Co2AgAl (P4/mmm, #123) (on the lattice of Co2CuAl) was studied in HSE06 (remark: doubtful: it relaxed to a cell whose proportions differ from the given one's by over 8%), where its magnetization M equals 0.84 μB per atom.

Sr2CuFeO3Se (P4/nmm, #129) was studied in SOGGA, where its magnetization M equals 0.54 μB per atom.

Within r²SCAN+SOC, fcc Fe (Fm-3m, #225) (-1.5% uniaxial strain along [110], other dimensions held) is found to have a magnetization M of 2.80 μB per atom. As measured, Fe (fcc, Fm-3m) has a saturation moment per atom of 2.5 μB (film, metastable fcc, epitaxial, high-spin, lattice constant 3.65 A).

Within MS-PBEl, MnCu4Al5 (P4/mmm) is found to have a magnetization M of 0.12 μB per atom.

Within LDA, FeCo6Pt7 (C2/m) is found to have a magnetization M of 1.13 μB per atom.

Within OFR2, Cu4Ni2SiGeO10 (Cm) (+2.25% uniaxial strain along [001]) is found to have a magnetization M of 0.34 μB per atom.

LaCo (P6_3/mmc, #194) (-0.5% biaxial strain in the (0001) plane) was studied in LDA (remark: doubtful), where its magnetization M equals 0.23 μB per atom.

Within SOGGA11-X, Ba3NiO4 (R-3c, #167) is found to have a magnetization M of 0.25 μB per atom.

Within MS-PBEl, Cu2BiMnSe4 (I-42m) (on the lattice of Cu2InMnSe4) is found to have a magnetization M of 0.50 μB per atom.

La2MnAlO6 (R-3, #148) was studied in LDA, where its magnetization M equals 0.40 μB per atom.

NiRhF6 (P312, #149) was studied in TPSS, where its magnetization M equals 0.38 μB per atom.

Within r²SCAN+SOC, GdC2 (C2/m, #12) is found to have a magnetization M of 2.32 μB per atom.

KTlMnSnI6 (R3, #146) was studied in PBEsol+SOC, where its magnetization M equals 0.50 μB per atom.

WRhCoCu (F-43m) (on the lattice of NbRhCoCu) was studied in LDA, where its magnetization M equals 0.00 μB per atom.

Within PBEsol, MoIrCo6 (P4/mmm, #123) is found to have a magnetization M of 0.57 μB per atom.

Within BEEF-vdW, IrCo2Ni2 (P4/n) is found to have a magnetization M of 1.05 μB per atom.

Within PBEsol, MnNiS2 (R-3m) is found to have a magnetization M of 0.57 μB per atom.

CoNb (Pm-3m, #221) (on the lattice of CoV) was studied in r2SCAN, where its magnetization M equals 0.89 μB per atom.

CoFe2Si (Fm-3m, #225) was studied in PBEsol+SOC, where its magnetization M equals 1.06 μB per atom. In experiments on it, the saturation moment per atom is 1.3 μB (polycrystal, 1.8 K, SQUID saturation magnetization).

V2Ti2O7 (C2/m, #12) was studied in HSE06, where its magnetization M equals 0.36 μB per atom.

Within LDA, CoPd5 (Cmmm) (at 7.5 GPa) is found to have a magnetization M of 0.61 μB per atom.

Sc3CoIn2 (P4/mmm) was studied in r2SCAN, where its magnetization M equals 0.08 μB per atom.

Ni2Fe (P2/m, #10) was studied in optPBE-vdW, where its magnetization M equals 1.27 μB per atom. Experimentally, Ni2Fe (alloy, Fm-3m) has a saturation moment per atom of 1.444 μB (2 K, SQUID).

V2Pt3S3Se7 (P3m1, #156) was studied in v2-sregTM, where its magnetization M equals 0.17 μB per atom.

CeSF (P6_3/mmc, #194) was studied in MS1, where its magnetization M equals 0.33 μB per atom.

FeCo3Pt (P2_1/m, #11) (+0.75% biaxial strain in the (001) plane) was studied in r2SCAN, where its magnetization M equals 1.75 μB per atom.

Mn2IrCo2CuAl2 (P-4m2, #115) (P-4m2 order with 67% unlike pairs) was studied in PBEsol, where its magnetization M equals 1.02 μB per atom.

Within PBEsol, Ti5VAlC3 (R3m, #160) (+0.5% uniaxial strain along [0001]) is found to have a magnetization M of 0.03 μB per atom.

PdFeOTe (Pmmn, #59) (spins up-down-up-down) was studied in HSE06, where its magnetization M equals 0.00 μB per atom.

Within AM05+SOC, HfCo5 (F-43m, #216) is found to have a magnetization M of 1.10 μB per atom.

Within r²SCAN+rVV10, Rb3CrTe4 (I-43m, #217) (-1.5% biaxial strain in the (001) plane) is found to have a magnetization M of 0.12 μB per atom.

Mn2SeTe (P3m1) (on the lattice of Cd2SeTe) was studied in HISS, where its magnetization M equals 2.50 μB per atom.